We ran GGA-PBEsol on RhPt5 in Cmmm (+3% biaxial strain in the (010) plane) (remark: without LO-TO splitting) and found that its ω_max(Γ) is 190 cm-1.
We ran CHGNet 0.3.0 (machine-learned potential) on HgIn₄Sb₄S in R3m (ε_[11̄00] = +1%, uniaxial) (remark: without LO-TO splitting) and found that its ω_max(Γ) is 209 cm-1.
When HgTaPd in P4/nmm is calculated with HSE06 hybrid DFT (remark: without LO-TO splitting), the ω_max(Γ) is 204 cm-1.
We ran r2SCAN meta-GGA on Cr3Si-type V₃Pt (ε_[110] = +1.5%, uniaxial) (remark: without LO-TO splitting) and found that its ω_max(Γ) is 271 cm-1.
When TiSn in P6₃/mmc is calculated with GGA-PBEsol (remark: without LO-TO splitting), the ω_max(Γ) is 273 cm-1.
When ordered Al₀.₂₅In₀.₇₅P₀.₇₅Sb₀.₂₅ in Pm (ε_[100] = +2.4%, uniaxial) is calculated with r2SCAN meta-GGA (remark: without LO-TO splitting), the ω_max(Γ) is 412 cm-1.
When Hf₃ZrTi₂Au₃Cu₃ in Cmm2 (ε_[001] = +2.4%, uniaxial) is calculated with r2SCAN meta-GGA (remark: without LO-TO splitting), the ω_max(Γ) is 250 cm-1.
When Ba₂LaRuO₆ in P1̄ is calculated with MACE-MPA-0+D3(BJ) (machine-learned potential) (remark: not the ground state; without LO-TO splitting), the ω_max(Γ) is 720 cm-1.
We ran MACE-MPA-0 (machine-learned potential) on NiZnGe in P4/nmm (remark: without LO-TO splitting) and found that its ω_max(Γ) is 207 cm-1.
We ran PET-OMAD-S (machine-learned potential) on Pd2Cu2InSn in I4mm (+0.8% biaxial strain in the (110) plane) (remark: without LO-TO splitting) and found that its ω_max(Γ) is 209 cm-1.
When WVS3Te in P3m1 is calculated with r²SCAN+D3(BJ) (remark: without LO-TO splitting), the ω_max(Γ) is 421 cm-1.
We ran PET-OMAD-S (machine-learned potential) on Pt2Mo-type VNi2 in Immm (remark: without LO-TO splitting) and found that its ω_max(Γ) is 279 cm-1.
When WRuCoPd in Pmmm is calculated with GGA-PBEsol (remark: without LO-TO splitting), the ω_max(Γ) is 246 cm-1.
When silver aluminum telluride in P4₂/m is calculated with r2SCAN meta-GGA (remark: without LO-TO splitting), the ω_max(Γ) is 360 cm-1.
When Mg₅ZnSe₂Te₄ in P3m1 is calculated with r2SCAN meta-GGA (remark: without LO-TO splitting), the ω_max(Γ) is 321 cm-1.
We ran r2SCAN meta-GGA on ScGe₂SbTe₅ in Cm (remark: without LO-TO splitting) and found that its ω_max(Γ) is 207 cm-1.
When Nb₂WSi₆ in C222 is calculated with PET-MAD-S 1.6 (machine-learned potential) (remark: without LO-TO splitting), the ω_max(Γ) is 411 cm-1.
When alpha-vanadium pentoxide in Pmmn (+4.5% [010] uniaxial strain, lateral dimensions fixed) is calculated with r2SCAN meta-GGA (remark: without LO-TO splitting), the ω_max(Γ) is 1042 cm-1. Experimentally, unstrained V2O5 (Pmmn) has a highest zone-centre phonon of 992 cm⁻¹ (Raman spectroscopy).
When Cs₃Au₂Br in Immm (under 1 GPa pressure) is calculated with vdW-DF3-opt2 (remark: without LO-TO splitting), the ω_max(Γ) is 98 cm-1.
We ran GGA-PBEsol on NaZnSeH in R3̄m (remark: without LO-TO splitting) and found that its ω_max(Γ) is 1637 cm-1.
We ran PET-OMat-S+D3(BJ) (machine-learned potential) on ordered Mg₀.₅Hg₀.₅Te in P4̄m2 (+0.5% isotropic strain within the (001) plane) (remark: without LO-TO splitting) and found that its ω_max(Γ) is 252 cm-1.
We ran r2SCAN meta-GGA on NiCu3Ag2 in P-3m1 (+2% uniaxial strain along [0001]) (remark: without LO-TO splitting) and found that its ω_max(Γ) is 258 cm-1.
We ran rVV10 on WOCl4 in I4 (-1% biaxial strain in the (001) plane) (remark: without LO-TO splitting) and found that its ω_max(Γ) is 776 cm-1.
When ordered In₀.₈Al₀.₂P₀.₂Sb₀.₈ in R3m is calculated with SevenNet-l3i5 (machine-learned potential) (remark: without LO-TO splitting), the ω_max(Γ) is 298 cm-1.